DFT results

formula; space group; case; functional; remark; result; lab value
rhombohedral AlBP2; #160; +2% uniaxial strain along [0001], other dimensions held; HSE06; -; theoretical direct band gap 2.399 eV; -
WRu3; I4/mmm; -; rev-vdW-DF2; -; "average DOS within approximately ±0.2 eV of the Fermi level 0.848 states/eV per atom; average electron speed at the Fermi level 4.958 10⁵ m/s"; -
BaCu2; P6/mmm; -; HSE06; -; "average DOS within approximately ±0.2 eV of the Fermi level 0.421 states/eV per atom; average electron speed at the Fermi level 5.134 10⁵ m/s; shear modulus (VRH average) 18.06 GPa; Hill-averaged Young's modulus 46.19 GPa; c11 61.54 GPa; c12 25.44 GPa"; -
monoclinic NaAlS2 (sodium aluminum sulfide); #15; on the lattice of InAlS2; DD-RSH-CAM; -; theoretical energy band gap 4.9 eV; -
monoclinic ordered Sc0.25Ga0.25Al0.5N; #6; at 4 GPa; PBEsol; -; mean atomic volume 11 Å³/atom; -
tetragonal YRu2GeAs; #107; -; PBEsol; doubtful: it relaxed to a cell whose proportions differ from the given one's by over 8%; mean atomic volume 17 Å³/atom; -
Sc2Ti3Ir; R-3m; -; HSE06; -; "shear sound speed (polycrystalline) 2.677 km s⁻¹; Debye temperature from elastic constants 336.3 K"; -
montroydite (HgO); #62; +1% biaxial strain in the (001) plane; rVV10; without LO-TO splitting; maximum zone-center phonon frequency (no LO-TO splitting) 537 1/cm; -
tetragonal RbMg4P2As; #123; -; r2SCAN; -; "lattice constant a 4.386 Å; c lattice constant 10.40 Å; ρ_calc 2.652 g/cc; average distance from each atom to its closest neighbor 2.717 Å"; -
tetragonal ZrS (zirconium sulfide); #109; -; PBEsol; without LO-TO splitting; maximum zone-center phonon frequency (no LO-TO splitting) 342 1/cm; -
trigonal SnHfSSe3; #156; -; rVV10; -; enthalpy of formation -0.8 eV atom⁻¹; -
cubic HfRuAl2 intermetallic; #216; -; LDA; -; mean atomic volume 15 Å³/atom; -
hexagonal Sc2S (scandium sulfide); #194; -; r2SCAN; -; "ρ_calc 3.217 g/cc; average distance from each atom to its closest neighbor 2.626 Å; lattice constant a 3.491 Å; c lattice constant 11.93 Å; mean S-site bond distance (CN = 6) 2.626 Å"; -
orthorhombic AlTaO4 (aluminum tantalum oxide); #65; -; PBEsol; -; theoretical direct band gap 1.810 eV; -
monoclinic Mg2V2O7 (magnesium vanadium oxide); #12; -; PBEsol; -; mean atomic volume 12 Å³/atom; Mg2V2O7 (P-1): volume = 12.13 Å³/atom (diffraction)
cubic TaRhPb intermetallic; #216; -; PET-OMat-S (machine-learned potential); -; enthalpy of formation -0.1 eV atom⁻¹; -